With MACE-MPA-0 (machine-learned potential), we obtain for CdHgSSe (No. 160) (uniaxial strain ∥ [0001]: -1.5%, transverse dimensions constant) (remark: without LO-TO splitting) a highest optical phonon frequency at Γ of 244 cm⁻¹. With PET-OMat-S (machine-learned potential), we obtain for GaAl2N2Sb (No. 156) (remark: without LO-TO splitting) a highest optical phonon frequency at Γ of 648 cm⁻¹. Calculations on SrLa2P2Cl2 (No. 9) with PET-MAD-S 1.6 (machine-learned potential) (remark: without LO-TO splitting) yield a highest optical phonon frequency at Γ of 297 cm⁻¹. As measured, CdS (F-43m) has a highest zone-centre phonon of 246 cm⁻¹ (film, 4.1 nm, 100 K, in situ resonant Raman). With DFT-r2SCAN, we obtain for zinc blende CdS (No. 216) (remark: without LO-TO splitting) a highest optical phonon frequency at Γ of 230 cm⁻¹. With SevenNet-0 (machine-learned potential), we obtain for InAlO3 (No. 155) (remark: without LO-TO splitting) a highest optical phonon frequency at Γ of 639 cm⁻¹. Calculations on TaRuCoNi (No. 216) with PET-OMat-S (machine-learned potential) (remark: without LO-TO splitting) yield a highest optical phonon frequency at Γ of 180 cm⁻¹. Calculations on MgAl3 (No. 65) with DFT-PBEsol (remark: without LO-TO splitting) yield a highest optical phonon frequency at Γ of 328 cm⁻¹. Calculations on Mn2Ni4HgGe (R-3m) with SevenNet-l3i5 (machine-learned potential) (remark: without LO-TO splitting) yield a highest optical phonon frequency at Γ of 242 cm⁻¹. With PET-OMat-S (machine-learned potential), we obtain for Na2H2AsCl (Pm) (remark: without LO-TO splitting) a highest optical phonon frequency at Γ of 1913 cm⁻¹. Calculations on Al4Sb3As (No. 215) with DFT (LDA) (remark: without LO-TO splitting) yield a highest optical phonon frequency at Γ of 360 cm⁻¹. As measured, unstrained GaSb (zinc blende, F-43m) has a highest zone-centre phonon of 225.6 cm⁻¹ (Raman scattering). Calculations on GaSb (F-43m) (on the lattice of InSb) with DFT (LDA) (remark: without LO-TO splitting) yield a highest optical phonon frequency at Γ of 178 cm⁻¹. Calculations on HfZrTi2N4 (Cm) with PET-MAD-S 1.6 (machine-learned potential) (remark: without LO-TO splitting) yield a highest optical phonon frequency at Γ of 596 cm⁻¹. With GFN1-xTB (tight binding), we obtain for B2PN (No. 115) (remark: without LO-TO splitting) a highest optical phonon frequency at Γ of 909 cm⁻¹. Calculations on Na3ClI2 (No. 164) (+3% biaxial strain in (0001), no Poisson relaxation) with DFT-PBE (remark: without LO-TO splitting) yield a highest optical phonon frequency at Γ of 174 cm⁻¹. With DFT (LDA), we obtain for a two-dimensional (2D) nanosheet of C (biaxially strained in plane by +2.4%) (remark: without LO-TO splitting) a highest optical phonon frequency at Γ of 1486 cm⁻¹. With DFT-PBEsol, we obtain for Cd2SeS (P-4m2) (+2% uniaxial strain along [100]) (remark: without LO-TO splitting) a highest optical phonon frequency at Γ of 251 cm⁻¹. Calculations on CdHg5S6 (No. 6) with DFT-PBE (remark: without LO-TO splitting) yield a highest optical phonon frequency at Γ of 267 cm⁻¹. With PET-MAD-S 1.6 (machine-learned potential), we obtain for YScN2 (No. 156) (remark: without LO-TO splitting) a highest optical phonon frequency at Γ of 609 cm⁻¹. Calculations on B2 RuAl (No. 221) (uniaxial [001] strain of +1.6%) with PET-MAD-S 1.6 (machine-learned potential) (remark: without LO-TO splitting) yield a highest optical phonon frequency at Γ of 318 cm⁻¹. With DFT-PBEsol, we obtain for ZrVN2 (No. 164) (-4.5% biaxial strain in (0001), no Poisson relaxation) (remark: without LO-TO splitting) a highest optical phonon frequency at Γ of 683 cm⁻¹. Calculations on Na2Mg5Sn3 (No. 139) with PET-OMAD-S (machine-learned potential) (remark: without LO-TO splitting) yield a highest optical phonon frequency at Γ of 260 cm⁻¹. With DFT-PBE, we obtain for MnP-type IrSi (applied [100]–[010] shear of +4.5%) (remark: without LO-TO splitting) a highest optical phonon frequency at Γ of 421 cm⁻¹. Calculations on Pt2Al3 (P-3m1) (-2.4% biaxial strain in the (0001) plane) with DFT-r2SCAN (remark: without LO-TO splitting) yield a highest optical phonon frequency at Γ of 362 cm⁻¹. Calculations on FePd (No. 221) with DFT-PBE (remark: not the ground state; without LO-TO splitting) yield a highest optical phonon frequency at Γ of 170 cm⁻¹. In experiments on ZrO2 (P42/nmc), the highest zone-centre phonon is 648 cm⁻¹ (tetragonal, powder, Raman spectroscopy). With PET-OMat-S (machine-learned potential), we obtain for t-ZrO2 (remark: without LO-TO splitting) a highest optical phonon frequency at Γ of 621 cm⁻¹. With Stillinger-Weber (force field), we obtain for HgZnS2 (No. 156) (uniaxial [11-20] strain of +1.5%) (remark: without LO-TO splitting) a highest optical phonon frequency at Γ of 449 cm⁻¹. In experiments on Sn (diamond cubic (alpha-Sn), Fd-3m), the highest zone-centre phonon is 198 cm⁻¹ (film, 300 K, Raman spectroscopy). With RPBE, we obtain for α-Sn (6 GPa) (remark: without LO-TO splitting) a highest optical phonon frequency at Γ of 203 cm⁻¹. Calculations on Sc2AlN3 (No. 71) ((001) plane strained biaxially by +1.5%) with DFT-PBEsol (remark: without LO-TO splitting) yield a highest optical phonon frequency at Γ of 611 cm⁻¹. Calculations on Fe2PdNi (No. 25) with PET-OMat-S (machine-learned potential) (remark: without LO-TO splitting) yield a highest optical phonon frequency at Γ of 257 cm⁻¹. Calculations on YScAs2 (P4/mmm) with DFT-PBEsol (remark: without LO-TO splitting) yield a highest optical phonon frequency at Γ of 237 cm⁻¹. With Tersoff (force field), we obtain for Ge9Si (No. 160) (remark: without LO-TO splitting) a highest optical phonon frequency at Γ of 424 cm⁻¹. With DFT-PBE, we obtain for AlCNi3 (Pm-3m) (on the lattice of MgCNi3) (remark: without LO-TO splitting) a highest optical phonon frequency at Γ of 586 cm⁻¹.